Q: What does GW (G₀W₀@PBE) give for BN [No. 187] (biaxial ε_∥ = +1.5%, (0001) plane)?
A: The theoretical energy gap is 5.85 eV.
Experiment gives unstrained BN (P-6m2) an optical gap of 6.04 eV (deep-UV cryogenic micro-photoluminescence of the exciton).

Q: What does r2SCAN meta-GGA give for Ta2VC3 [P-3m1] (-2.4% uniaxial strain along [0001])?
A: The theoretical energy gap is 0.00 eV.